Crystal; Symmetry; System; Functional; Remark; Result; experiment
Zn3Sb2S2Cl8; C2/m; -; PET-MAD-S 1.6 (machine-learned potential); -; bulk modulus B 25 GPa; -
Ag6ZnSn; Pmm2; -; PBE+D3; -; average DOS within approximately ±0.2 eV of the Fermi level 0.331 states/eV per atom; -
CuSnO2; -; 2D slab, in-plane εxx = εyy = +0.75%; PET-MAD-S 1.6 (machine-learned potential); -; "strain energy 1.454 meV per atom; average in-plane stress σ2D (+ tensile, − compressive) 0.853 N/m"; -
Sr2TiRuO6; P4/mmm; -; r2SCAN; doubtful; magnetization M 0.20 Bohr magnetons per atom; -
ordered Ge0.5SiSn0.5C; P3m1; -; rSCAN; doubtful: it includes the strain energy of another functional's geometry; formation energy 0.11 eV atom⁻¹; -
rutile NbO2; -; 4 GPa; revPBE; -; atomic volume 11.9 A^3/atom; NbO2 (I41/a) at ambient pressure: volume 11.72 Å³/atom (diffraction)
Mo6AlSi; Pm-3; -; PBE; -; atomic volume 15.1 A^3/atom; -
TaVN2; P-6m2; ordered P-6m2 structure with 100% unlike-atom pairs; SCAN; doubtful: it includes the strain energy of another functional's geometry; ΔE vs. P3m1 order -8.256 meV per atom; -
InGa2Al2Sb5; R3m; +5.4% shear strain between [11-20] and [1-100]; PBEsol; -; "strain energy 7.902 meV per atom; shear component of the stress tensor 1.549 GPa"; -
ordered Hf0.5Ti0.5S2; -; 2D slab, lattice fixed to that of HfTiSe4; HSE06; -; computed lowest direct bandgap 1.653 eV; -
Sr3CdNb2O9; P-3m1; -; r2SCAN+rVV10; -; electron band mass 0.94 m₀; -
ordered Ti0.75Zr0.25Si2; Cm; -; r2SCAN; -; formation energy -0.56 eV atom⁻¹; -